Simulation summary

Compound & Symmetry & Functional & ΔH$_{f}$ [eV per atom] & measured \\
\hline
CsCl-type NiGa & - & revPBE+D3 & -0.46 & formation enthalpy -89.81 kJ/mol (powder, 298 K, direct synthesis calorimetry) \\
blue bronze K$_{3}$Mo$_{10}$O$_{30}$ & - & vdW-DF2 & -2.33 & - \\
marcasite CrSb$_{2}$ & - & optB86b-vdW & 0.07 & - \\
Cr$_{5}$B$_{3}$ & #140 & revPBE+D3 & -0.48 & formation enthalpy -248.9 kJ/mol (tetragonal, 298 K) \\
alpha-Al$_{2}$O$_{3}$ & #167 & revPBE & -2.80 & formation enthalpy -1675.7 kJ/mol, or -3.4735 eV/atom (rhombohedral, 298 K) \\
Cu$_{2}$ZnSnS$_{4}$ & #82 & PBEsol & -0.48 & formation enthalpy -467.6 kJ/mol, or -0.6058 eV/atom \\
weissbergite (TlSbS$_{2}$) & #2 & BEEF-vdW & -0.39 & - \\
Cs3As & P63cm & PBE & -0.27 & - \\
K$_{3}$B$_{6}$O$_{10}$Br & #160 & r2SCAN0 & -2.59 & - \\
rock-salt SrTe & Fm-3m & r2SCAN & -2.04 & - \\
Tl$_{2}$Te$_{3}$ & #9 & r2SCANh & -0.21 & Tl2Te3 (C2/c): formation enthalpy -90.2 kJ/mol, or -0.187 eV per atom (at 298 K, by electromotive force measurements) \\
orthorhombic Cr$_{7}$C$_{3}$ & - & revPBE+D3 & -0.16 & formation enthalpy -149.2 kJ/mol (298 K, adiabatic oxygen combustion calorimetry) \\